{"formula": "o-HfO₂", "sg": "Pca2₁", "xc": "PET-MAD-S 1.6 (machine-learned potential)", "average volume per atom [A^3/atom]": 11.1, "experiment": "HfO2 (P21/c): volume 11.53 Å³/atom (diffraction)"}